- HfGeO<sub>4</sub> (hafnium germanate) (#31), vanadium replacing hafnium, 1-in-4 replacement: PBEsol net μ<sub>spin</sub> per cell 1 Bohr magnetons, highest spin magnetic moment among all atomic sites 0.899 Bohr magnetons
- Zr2CS MAX phase (P63/mmc), Cl substituting for S, 25% Cl: r²SCAN DOS within ~0.4 eV of E<sub>F</sub> 0.294 states/eV per atom
- ordered W<sub>0.5</sub>Mo<sub>0.5</sub>Se<sub>2</sub> (#51), ultrathin sheet, thickness of 4 layers: HSE06 CBM depth below vacuum 3.86 eV
- Ti<sub>4</sub>N<sub>4</sub>Cl<sub>3</sub>Br (#42), ultrathin sheet, 1 ML: r²SCAN+D3(BJ)-ATM calculated band gap 0.89 eV
- L10 FeNi (#123), (110)-oriented surface, 7.1-Å-thick slab: PBE total magnetic moment per atom 1.69 Bohr magnetons per atom
- Ga<sub>3</sub>Ti (#221), (111)-oriented surface, 9.1-Å-thick slab: r²SCAN average nearest-neighbor distance 2.704 angstrom, film thickness measured between the outermost atomic centers 7.304 angstrom, min. internuclear distance 2.648 angstrom
- rutile nickelous fluoride: r²SCAN highest spin magnetic moment among all atomic sites 1.748 Bohr magnetons [measured: ordered moment 2 μB (rutile, for Ni)]
- marcasite-type iron diselenide (#58), (010)-oriented surface, 5.8-Å-thick slab: PBE (remark: doubtful) calculated band gap 0.00 eV [measured: bulk FeSe2 (Pnnm): band gap 0.9 eV]
- B2 NiMn (Pm-3m), (110) surface, 8.1 Å film: WC (remark: doubtful: it includes the strain energy of another functional's geometry) specific surface energy 2.26 J m⁻²
- Li3Al2GaS6 (C2): PBE+D3(BJ) V/N 18.5 A^3/atom
- AlInPAs (#160), neutral As<sub>i</sub> center, vs. pure elements, 32 atoms/cell: r²SCAN+D3(BJ)-ATM (remark: doubtful: it includes the strain energy of another functional's geometry) energy of formation 3.12 eV
- SnSSe (#8): HSE06 calculated band gap 1.47 eV [measured: SnSSe (alloy, P-3m1): band gap 1.59 eV (nanostructure, diffuse reflectance)]
- C15 Laves phase Pd<sub>2</sub>Ba (#227), neutral V<sub>Ba</sub> center, periodic cell with 24 atoms: r²SCAN average displacement of first-nearest-neighbor atoms away from the defect site -0.072 angstrom, largest host-atom relaxation distance 0.468 angstrom
- In2Ga3Al3N8 (Pm): HSE06@PBE calculated band gap 2.64 eV
- Mg6GaSb (Pmm2), Bi substituting for Sb, 1 in 4: PBE+D4 DOS within ~0.4 eV of E<sub>F</sub> 0.434 states/eV per atom
- MgHgSeTe (#160), (11-20)-oriented surface, 9.0-Å-thick slab: r²SCAN+D4 CBM depth below vacuum 4.00 eV
- ZnCd<sub>2</sub>S<sub>2</sub>Se (#119), (100)-oriented surface, 4.1-Å-thick slab: r²SCAN specific surface energy 0.36 J m⁻²
- PtPdCo2Si4 (Pm): MACE-MPA-0 (machine-learned potential) ΔH<sub>f</sub> -0.59 eV/atom
- Zn<sub>2</sub>HgCdP<sub>2</sub>BrCl (#8): LDA (remark: doubtful: it includes the strain energy of another functional's geometry) ΔH<sub>f</sub> -0.44 eV/atom
- NbTiGe<sub>2</sub>Si<sub>2</sub> (#5), (100)-oriented surface, 6.5-Å-thick slab: PBE specific surface energy 1.67 J m⁻²
- H<sub>4</sub>MgCdO<sub>4</sub> (#12): PBEsol+D3(BJ) calculated minimum direct energy gap 3.027 eV
- rock-salt aluminium arsenide, Si<sub>As</sub> center, 1-in-27 replacement: LAK (remark: doubtful: it includes the strain energy of another functional's geometry) ΔE<sub>sub</sub> 1.36 eV
- Zn5S3Se2 (C2), (100) surface, 4.3 Å film: PBEsol specific surface energy 0.71 J m⁻²
- ZnCdSSe (#160), (11-20)-oriented surface, 8.1-Å-thick slab: PBE0@PBE ionisation energy 6.93 eV
- Sc2InN3 (C2/m), (100) surface, 4.8 Å film: PBEsol WF 4.07 eV
- TiGe<sub>2</sub> (titanium digermanide) (#71), (010)-oriented surface, 5.3-Å-thick slab: PBE WF 4.04 eV
- ordered Si<sub>0.25</sub>Ge<sub>0.75</sub> (#44), (010)-oriented surface, 13.1 Å layer with hydrogen surface passivation: PBEsol centre-to-centre vertical distance between the film's highest and lowest atoms other than hydrogen 10.52 angstrom, smallest separation between two non-hydrogen atoms 2.387 angstrom
- HfTaSe4 (P-3m1), neutral Ta vacancy, 24-atom cell, from the pure elements: PET-OMat-S (machine-learned potential) (remark: doubtful: it includes the strain energy of another functional's geometry) energy of formation 2.92 eV
- In2Al2GaAs5 (C2): vdW-DF ΔH<sub>f</sub> -0.42 eV/atom
- 1T-SnSe2 (P-3m1), sheet, 1 layer: PBE+D3 cleavage energy E<sub>cl</sub> 0.34 J m⁻²
- SnGe<sub>2</sub>Si<sub>3</sub>N<sub>8</sub> (#6), neutral Sn<sub>i</sub> center, vs. pure elements, 42 atoms/cell: PBE energy of formation 3.81 eV
- α-cristobalite GeO2 (P41212), (100) surface, 9.9 Å film: PBEsol specific surface energy 0.48 J m⁻²